We ran HSE06 on GeS4Sn in P-3m1, #164 and found that its calculated smallest direct gap is 1.905 eV. When SnO2 in C2/c is calculated with HSE06@PBE, the calculated smallest direct gap is 2.469 eV. Experimentally, SnO2 (rutile, P42/mnm) has a band gap of 3.5 eV. When TiO2 in Fd-3m (at 4.5 GPa) is calculated with MS2, the calculated smallest direct gap is 3.907 eV. When TiO2 (anatase, I41/amd) at ambient pressure is measured, the smallest direct gap is 3.5 eV. When CdGe2O6Zn in R3, #146 (on the lattice of CdZnSn2O6) is calculated with RPBE+D3, the calculated smallest direct gap is 0.807 eV. We ran PBEsol on AlGaO3 in R3, #146 (+1% biaxial strain in the (0001) plane) and found that its calculated smallest direct gap is 3.890 eV. Measurements on AlGaO3 (alloy, R-3c) find a band gap of 6.45 eV (film, XPS energy-loss onset). When Cl2Li5PS4 in Amm2, #38 (+1% biaxial strain in the (001) plane) is calculated with HSE06@PBE, the calculated smallest direct gap is 4.033 eV. We ran HSE06 on B1 MgO (+0.75% uniaxial strain along [110]) and found that its calculated smallest direct gap is 6.119 eV. Measurements on unstrained MgO (Fm-3m) find a band gap of 7.8 eV (direct). When C2CuO6Sb in R-3, #148 is calculated with PBE+U+D3, the calculated smallest direct gap is 1.601 eV. When Na4Br3Cl in Pm-3m is calculated with HSE06, the calculated smallest direct gap is 5.509 eV. When In3AlP2As2 in Pmm2 (-3% biaxial strain in the (001) plane) is calculated with HSE06@PBE, the calculated smallest direct gap is 1.055 eV. When HfO4Zr in Cmmm, #65 is calculated with rSCAN, the calculated smallest direct gap is 4.184 eV. We ran PBEsol on As3Cd2I in C2/c, #15 (+4.5% biaxial strain in the (001) plane) and found that its calculated smallest direct gap is 0.696 eV. When FINa2 in R-3m, #166 is calculated with HSE06@PBE, the calculated smallest direct gap is 2.684 eV. We ran PW91 on Ge4SSe2Te in Pm, #6 and found that its calculated smallest direct gap is 0.671 eV. When α-Fe2O3 (+4.5% biaxial strain in the (0001) plane) is calculated with rSCAN (remark: doubtful: the run may have ended in a false, metastable or unconverged electronic or spin state), the calculated smallest direct gap is 1.356 eV. As measured, unstrained Fe2O3 (corundum, R-3c) has a smallest direct gap of 2.58 eV (photoelectrochemical spectral response). We ran PBE0@PBE on cubic double perovskite CaO6Sr2W and found that its calculated smallest direct gap is 5.377 eV. In the lab, CaO6Sr2W (P21/c) shows a band gap of 3.6 eV (powder, diffuse reflectance).